{"formula": "trigonal C1 Ge2 Si3", "sg": "P3m1", "case": "V_C^{0} defect (4-fold site), 36-atom supercell, elemental reference states", "xc": "r2SCAN meta-GGA", "remark": "doubtful: it includes the strain energy of another functional's geometry", "E_f [eV]": -1.23}
{"formula": "monoclinic Se2 Te1", "sg": "C2", "xc": "LAK", "remark": "doubtful: it includes the strain energy of another functional's geometry", "ΔH_mix from the P3121 end members Te and Se [meV per atom]": 8.435}
{"formula": "Ga2AlAs2Sb", "sg": "P3m1", "case": "(11-20) surface, 10.3 Å film", "xc": "HSE06 hybrid DFT", "calculated direct gap E_g,dir [eV]": 1.585}
{"formula": "alpha-HGaO2", "sg": "Pnma", "case": "(010) surface, 4.5 Å film", "xc": "HSE06@PBE", "calculated direct gap E_g,dir [eV]": 4.639, "experiment": "HGaO2 (Pnma): band gap = 4.9 eV (nanostructure, UV-vis absorption)"}
{"formula": "trigonal Cd6 Se1 Te5", "sg": "P31m", "xc": "PET-OMat-S+D3(BJ) (machine-learned potential)", "remark": "without LO-TO splitting", "highest phonon wavenumber at q = 0 (without LO–TO splitting) [cm⁻¹]": 178}
{"formula": "monoclinic Ge1 Sb2 Sn1 Te5(010) surface", "sg": "Cm", "case": "d_slab = 12.4 Å", "xc": "DFT (PBE)", "ionisation energy [eV]": 4.55}
{"formula": "tetragonal Fe1 Mn1 O2(001) surface", "sg": "I4_1/amd", "case": "d_slab = 8.9 Å", "xc": "DFT-LDA", "remark": "doubtful: it includes the strain energy of another functional's geometry", "E_surf [J/m^2]": 0.91}
{"formula": "orthorhombic H1 In1 O2(100) surface", "sg": "Pmn2_1", "case": "d_slab = 10.0 Å", "xc": "r2SCAN meta-GGA", "separation of the film's two opposite outermost atomic planes [angstrom]": 8.621, "shortest nearest-neighbor distance [angstrom]": 1.016}
{"formula": "trigonal ordered Mg0.25Zn0.75O", "sg": "P3m1", "case": "V_Mg^{0} defect, 32-atom supercell, elemental reference states", "xc": "SevenNet-l3i5 (machine-learned potential)", "E_f [eV]": 7.86}
{"formula": "Ge5Si2C", "sg": "P3m1", "case": "neutral Ge vacancy (site 3 of 5), 32-atom cell, from the pure elements", "xc": "LAK", "remark": "doubtful: it includes the strain energy of another functional's geometry", "E_f [eV]": 2.59}
{"formula": "cubic Nb1 O1", "sg": "Pm-3m", "case": "Ta_Nb defect, 1-in-12 replacement", "xc": "DFT (PBEsol)", "average DOS within approximately ±0.4 eV of the Fermi level [states/eV per atom]": 0.387}
{"formula": "monoclinic Cl4 Hf1", "sg": "P2/c", "xc": "PBE+D3(BJ)", "enthalpy of formation [eV/atom]": -1.95, "experiment": "formation enthalpy = -233.9 kcal/mol"}
{"formula": "Cr2GaC MAX phase(10-10) surface", "sg": "P6_3/mmc", "case": "d_slab = 4.9 Å", "xc": "DFT (PBEsol)", "net spin moment [μB/atom]": 0.41}
{"formula": "monoclinic ordered Mg0.2Zn0.8O", "sg": "Cm", "case": "N_O defect (site 1 of 5), 1-in-15 replacement", "xc": "DFT (PBEsol)", "cell length a [angstrom]": 10.70, "b [angstrom]": 3.231, "cell parameter along the c axis [angstrom]": 7.885, "mean dopant–neighbour distance over the 4 closest atoms [angstrom]": 1.932, "per-atom volume change ΔV/V_0 [%]": -0.066}
{"formula": "monoclinic Ge2 Sb2 Te5(010) surface", "sg": "Cm", "case": "d_slab = 12.2 Å", "xc": "DFT (PBE)", "ionisation energy [eV]": 4.58}
{"formula": "HfTiV2O8", "sg": "Immm", "xc": "r2SCAN meta-GGA", "calculated band-gap energy [eV]": 0.00}